| formula | space group | theory | result | measured |
|---|---|---|---|---|
| alpha-BaZn2As2 | Pnma | hybrid DFT (HSE06) | calculated minimum vertical gap between the valence and conduction bands 0.82 eV; calculated density 5.93 g/cm3 | - |
| hexagonal CsCuTe | #194 | hybrid DFT (HSE06) | calculated minimum vertical gap between the valence and conduction bands 1.56 eV | - |
| monoclinic niobium(V) oxide | #8 | DFT-PBEsol | calculated minimum vertical gap between the valence and conduction bands 2.45 eV | Nb2O5 (orthorhombic, Pbam): band gap = 3.5 eV |
| tetragonal Li4WO5 | #79 | hybrid DFT (HSE06) | calculated minimum vertical gap between the valence and conduction bands 5.03 eV; calculated density 5.43 g/cm3 | Li4WO5 (P-1): optical gap = 4.12 eV (powder, absorption onset in UV-Vis diffuse reflectance) |
| tetragonal BaCu2O4 | #88 | hybrid DFT (HSE06) | calculated minimum vertical gap between the valence and conduction bands 2.26 eV | - |
| monoclinic Na4SnW3O12 | #9 | hybrid DFT (HSE06) | calculated minimum vertical gap between the valence and conduction bands 4.44 eV | - |
| delafossite CuScO2 | R-3m | hybrid DFT (HSE06) | calculated minimum vertical gap between the valence and conduction bands 3.68 eV; calculated density 4.56 g/cm3; decomposition energy (negative if stable) -13 meV/atom | optical gap = 3.88 eV (3-layer polytype, powder, UV-vis absorption spectra) |
| ThTiO4 | I41/amd | hybrid DFT (HSE06) | calculated minimum vertical gap between the valence and conduction bands 5.73 eV | - |